DFT results

Nb3Ru [P4/mmm] by r2SCAN -> Debye temperature from elastic constants 367.0 K
Ba2PtSe [P4/mmm, tetragonal] by WC+SOC -> calculated energy band gap 1.0 eV
ordered Cd0.6Hg0.4Te [R3m, rhombohedral] by r2SCAN (remark: doubtful: the gap is so narrow that the bands may be inverted) -> hole eff. mass (directional harmonic avg.) 0.080 m_e
AlB2 [P6/mmm], +1% uniaxial strain along [0001], other dimensions held by r2SCAN (remark: without LO-TO splitting) -> maximum zone-center phonon frequency (no LO-TO splitting) 1003 cm^-1; vs experiment: unstrained AlB2 (hexagonal AlB2-type, P6/mmm): highest zone-centre phonon 980 cm⁻¹ (Raman scattering)
Hf3Si4C7 [R3m] by HSE12s+SOC -> conduction-band effective mass 0.69 m_e
VMoSi3Ge [Cm, monoclinic] by vdW-DF2 -> average volume per atom 15 Å³/atom
ordered Al0.8Ga0.2N [Immm, orthorhombic], -3.6% biaxial strain in (001), no Poisson relaxation by r2SCAN -> mean nearest-neighbour distance 1.965 Å, minimum distance from Ga to its nearest neighbors 1.965 Å, longest Ga–X distance (X = first-shell neighbor) 2.048 Å
MnAl [Pm-3m], +2% biaxial strain in the (111) plane by LDA (remark: without LO-TO splitting) -> maximum zone-center phonon frequency (no LO-TO splitting) 364 cm^-1